Calculated properties

At the rev-vdW-DF2 level, Ta3In (P4/mmm) (+1.2% biaxial strain in the (100) plane) shows a volume of 19.0 Å³ per atom.
At the MACE-MPA-0 (machine-learned potential) level, BaAl2SiSe6 (P1) (+1.2% biaxial strain in the (010) plane) (remark: without LO-TO splitting) shows a highest zone-center phonon frequency of 403 cm⁻¹.
According to HSE06, Ti3GeO8 (C222) has an energy of mixing from TiO2 and GeO2 in the I41/amd structure of 10.31 meV/atom.
At the MACE-MPA-0+D3(BJ) (machine-learned potential) level, InBPSb (R3m) (-1.5% [0001] uniaxial strain, lateral dimensions fixed) shows an energy relative to the unstrained cell of 2.277 meV/atom and a uniaxial stress, positive in tension of -2.283 GPa.
At the r2SCAN level, Cu4AuRh (F-43m) shows a density of states within about 0.2 eV of the Fermi level of 0.395 states/eV per atom, a Drude plasma energy (mean over directions) of 5.652 eV and a resistivity times mean free path, ρλ (mean over directions) of 10.06 10⁻¹⁶ Ω m².
At the PBEsol level, InCd2KSe2S2 (Fmm2) shows a volume of 28.4 Å³ per atom.
According to TM, Hf2TaZr (Fm-3m) has a formation energy of 0.18 eV per atom.
At the BEEF-vdW level, GaAu2MgCa (I-4m2) shows a volume of 22.4 Å³ per atom.
According to HSE06, NbYO4 (P2/c) (remark: doubtful: it includes the strain energy of another functional's geometry) has an energy relative to the I41/a structure of -1.70 meV/atom.
At the LDA level, TiAg3NaSe4 (P-43m) shows an elastic constant C44 of 6.50 GPa, a Poisson's ratio (Hill average) of 0.394, a longitudinal speed of sound in a polycrystal of 3.237 km/s, a transverse speed of sound in a polycrystal of 1.353 km/s and an elastic Debye temperature of 156.5 K.
According to PET-OMAD-S (machine-learned potential), Au2SrTe2 (I4/mmm) has a shear modulus (Hill average) of 17.06 GPa, a Young's modulus (Hill average) of 46.50 GPa, an elastic constant C11 of 87.01 GPa, an elastic constant C12 of 33.36 GPa, an elastic constant C13 of 44.65 GPa and an elastic constant C33 of 90.76 GPa.
According to SCAN0, SnHgCuNaSe4 (I-4) (+2.4% biaxial strain parallel to (110)) has a calculated band gap of 1.31 eV.
According to HSE06, Ga2AlInSc2N6 (Pm) has a density of 6.087 g/cm³, a mean distance to the nearest neighbour of 2.121 Å, a lattice constant a of 5.325 Å, a lattice constant b of 3.084 Å, a lattice constant c of 7.560 Å and a β of the conventional cell of 90.34 °.
At the PBEsol+D3(BJ) level, rock-salt CaTe (Fm-3m) (-2.4% biaxial strain in the (001) plane) shows a volume of 28.5 Å³ per atom. In experiments on unstrained CaTe (Fm-3m), the volume is 31.93 Å³/atom (diffraction).
According to PBEsol, Zr2Pd3Ag (P4mm) has a density of states within about 0.2 eV of the Fermi level of 0.366 states/eV per atom, a shear modulus (Hill average) of 58.50 GPa, a Young's modulus (Hill average) of 156.5 GPa, an elastic constant C11 of 203.6 GPa, an elastic constant C12 of 154.9 GPa and an elastic constant C13 of 114.2 GPa.
At the AM05 level, InScSe2 (R3m) shows a density of states within about 0.2 eV of the Fermi level of 0.059 states/eV per atom.
At the SevenNet-l3i5 (machine-learned potential) level, BiAgOTe (P4/nmm) shows a lowest optical phonon at the zone centre (negative if imaginary) of 20.32 cm⁻¹.
According to PBEsol, Rb2CrBr4 (I4/mmm) (on the lattice of Rb2CrCl4) has a lowest optical phonon at the zone centre (negative if imaginary) of 52.75 cm⁻¹.
At the PET-OMAD-S (machine-learned potential) level, chalcopyrite GaCuSe2 (under 0.5 GPa pressure) (remark: without LO-TO splitting) shows a highest zone-center phonon frequency of 242 cm⁻¹. As measured, GaCuSe2 (I-42d) at ambient pressure has a highest zone-centre phonon of 257 cm⁻¹ (polarised infrared reflectivity).
According to PBEsol, BeCuAgSnTe4 (I-4) has a formation energy of -0.13 eV per atom.
According to r2SCAN, LaCaS2 (R-3m) (lattice fixed to that of CaYS2) has a resistivity at 300 K of 23.4 μΩ cm.
According to HSE06, Co2Ti2Y (Fmmm) has a density of states within about 0.4 eV of the Fermi level of 0.628 states/eV per atom.
At the r2SCAN level, Mg2CuInSe4 (Cm) shows a mean distance from Mg to its 4 nearest neighbours of 2.565 Å.
According to HSE06, ZnSe (R3m) has a calculated band gap of 2.46 eV. In experiments on ZnSe (cubic, F-43m), the band gap is 2.67 eV (300 K).
At the PET-OMAD-S (machine-learned potential) level, GaTa2Si (R3m) (remark: doubtful: it relaxed to a cell whose proportions differ from the given one's by over 8%) shows a formation energy of -0.04 eV per atom.
At the PET-OMAD-S (machine-learned potential) level, W5Ti3 (I-4m2) shows a formation energy of -0.06 eV per atom.
At the r2SCAN level, SnTi2PbO6 (Amm2) (+1.2% biaxial strain parallel to (001)) shows an energy relative to the unstrained cell of 2.000 meV/atom and a mean in-plane stress, positive in tension of 1.971 GPa.
At the HSE06 level, NbTa3N2 (P3m1) (remark: doubtful: it includes the strain energy of another functional's geometry) shows a formation energy of -0.92 eV per atom.
At the HSE06 level, In4SSe5 (C2/m) (remark: doubtful) shows a calculated smallest direct gap of 0.568 eV.
According to HSE06, Mo3SSe2Te3 (P3m1) has a density of states within about 0.2 eV of the Fermi level of 0.267 states/eV per atom.
According to r2SCAN, Zr4PdPt (P4/mmm) has a lowest optical phonon at the zone centre (negative if imaginary) of 76.56 cm⁻¹.
According to OFR2, AgLaMgNa (F-43m) has a density of states within about 0.2 eV of the Fermi level of 0.915 states/eV per atom and a mean Fermi velocity of 3.295 10⁵ m/s.